Computed values

Mg2 Pb4 Se5 Te1 (space group P-3m1, #164)
functional: DFT-PBEsol
volume: 26.6 Å³ per atom

trigonal silver fulminate (AgNCO) (space group R-3, #148)
functional: rev-vdW-DF2
volume: 16.5 Å³ per atom
lab value: volume = 16.27 Å³/atom (diffraction)

Rh4Sb4SeS3 (space group R3), +1.5% biaxial strain in the (0001) plane
functional: DFT-HSE06
volume: 18.9 Å³ per atom

FeB-type zirconium monogermanide, under 8 GPa
functional: DFT-r2SCAN
volume: 17.8 Å³ per atom